r²SCAN run on intermetallic Np₂Rh₂Zn in P4/mbm, tetragonal finished: volume = 20.1 Å³ per atom
r²SCAN run on orthorhombic AgCNS finished: mean electron effective mass = 0.81 electron masses
GGA-PBEsol run on YMn2C2 in I4/mmm, spins ferromagnetic finished: formation energy = -0.31 eV per atom
WC run on intermetallic Pt₂Al₃ in P3̄m1, trigonal, -2.4% uniaxial deformation along [0001] finished: density of states within about 0.2 eV of the Fermi level = 0.182 states/eV per atom
GGA-PBEsol run on Pb₄Cd₃S₃Se₄ in R3m, rhombohedral finished: formation energy = -0.51 eV per atom
r²SCAN run on ordered Hf₀.₅Ti₁.₅Sn in P6̄m2, hexagonal finished: volume = 19.2 Å³ per atom
GGA-PBEsol run on ordered In₀.₂₅Ga₀.₇₅P₀.₂₅Sb₀.₇₅ in Amm2, orthorhombic, ε_biax = +3% in the (100) plane, all other strains zero finished: reflectance at 589 nm = 42.58 %, refractive index at 589 nm = 3.996, refractive index at 193 nm = 0.731, extinction coefficient at 193 nm = 2.126
vdW-DF3-opt1 run on ordered TaReS₃.₅Te₀.₅ in P3m1, trigonal finished: density of states within about 0.4 eV of the Fermi level = 0.660 states/eV per atom
r2SCAN+D3(BJ) run on HfSnS3Se in Cm, -1.6% uniaxial strain along [010] finished: volume = 23.5 Å³ per atom
rev-vdW-DF2 run on S in P1̄, triclinic, at 0.5 GPa finished: calculated band gap = 2.01 eV [experimental value: S (Fddd) at ambient pressure: band gap 2.6 eV (300 K)]
GGA-PBEsol run on β-Si₃N₄ (remark: without LO-TO splitting) finished: highest zone-center phonon frequency = 1040 cm⁻¹ [experimental value: highest zone-centre phonon 1047 cm⁻¹ (Raman)]
BLYP run on vacancy-ordered double perovskite Rb2SnCl6 in Fm-3m finished: volume = 33.6 Å³ per atom [experimental value: volume 28.94 Å³/atom (diffraction)]
r²SCAN run on Ca₃Ni₂O₅ (calcium nickel oxide) in Cmmm, orthorhombic finished: density = 4.520 g/cm³, mean distance to the nearest neighbour = 2.032 Å, lattice constant a = 3.735 Å, lattice constant b = 19.73 Å, lattice constant c = 3.167 Å, mean distance from the Ca site to its first shell of neighbours = 2.436 Å
r²SCAN run on intermetallic CoAu₂In₂ in P3m1, trigonal finished: volume = 19.2 Å³ per atom
PBEsol+SOC run on CuGdSTe in R3̄m, rhombohedral, -1% uniaxial deformation along [0001] finished: largest spin moment on one atom = 6.703 μB, largest orbital moment on one atom, in size = 0.066 μB
GGA-PBEsol run on InGa₆Sb₇ (indium gallium antimonide) in R3, rhombohedral finished: volume = 29.4 Å³ per atom
revTPSS run on CuGa2PS2 in I-4m2, +1.5% uniaxial strain along [001] finished: volume = 19.3 Å³ per atom
GGA-PBEsol run on TiVMoN3 in P3m1 finished: calculated band gap = 0.00 eV
r²SCAN run on CaVO₂ (calcium vanadium oxide) in C2/m, monoclinic finished: largest spin moment on one atom = 2.401 μB
GAM run on intermetallic Nb₅W₄Co in P4/mmm, tetragonal, biaxial ε∥ = +3%, (100) plane (remark: not the ground state; doubtful) finished: density of states within about 0.2 eV of the Fermi level = 0.816 states/eV per atom
r²SCAN run on intermetallic Ag₇Ga₂ in P3̄m1, trigonal finished: density of states within about 0.2 eV of the Fermi level = 0.264 states/eV per atom
r2SCAN+D3(BJ) run on LiGaSe₂ (lithium gallium selenide) in Pccm, orthorhombic finished: mean electron effective mass = 0.52 electron masses
r²SCAN run on Mg₂VO₃ (magnesium vanadium oxide) in Immm, orthorhombic finished: mean electron effective mass = 0.39 electron masses
r2SCAN+D3(BJ) run on C₆H₆N₂OS₂ in P2₁, monoclinic, at 2 GPa finished: lattice constant a = 8.771 Å, lattice constant b = 4.510 Å, lattice constant c = 9.743 Å, density = 1.805 g/cm³, mean distance to the nearest neighbour = 1.212 Å, shortest distance from H to its first shell of neighbours = 1.012 Å
GGA-PBEsol run on monoclinic BiBaO₃ in C2/m, monoclinic, sheared by +1.8% between the [010] and [100] axes finished: energy relative to the unstrained cell = 0.595 meV/atom, shear stress = 0.645 GPa
r²SCAN run on SrPd₂SnP (strontium palladium tin phosphide) in I4mm, tetragonal, biaxial ε∥ = -1.2%, (001) plane finished: volume = 20.4 Å³ per atom
SevenNet-0 (machine-learned potential) run on Hf2CSb in P63/mmc finished: volume = 17.5 Å³ per atom
HISS run on intermetallic Pt₂AgIn₄ in R3̄m, rhombohedral finished: density of states within about 0.2 eV of the Fermi level = 0.319 states/eV per atom
r²SCAN run on B2 RuHf, +3% uniaxial deformation along [111] finished: lattice constant a = 3.238 Å, density = 13.69 g/cm³, mean distance to the nearest neighbour = 2.779 Å, shortest distance from Hf to its first shell of neighbours = 2.779 Å, longest distance from Hf to its first shell of neighbours = 2.877 Å, mean transverse strain = -0.929 % [experimental value: unstrained RuHf (Pm-3m): a = 3.233 Å (diffraction)]
rev-vdW-DF2 run on Mo₃ReS₂Se₄Te₂ in P3m1, trigonal finished: volume = 20.6 Å³ per atom
r²SCAN run on EuMg2AgSi in I4mm finished: net magnetic moment = 1.42 μB per atom
r²SCAN run on Ta₂CN in P3m1, trigonal finished: density of states within about 0.2 eV of the Fermi level = 0.550 states/eV per atom, mean Fermi velocity = 3.799 10⁵ m/s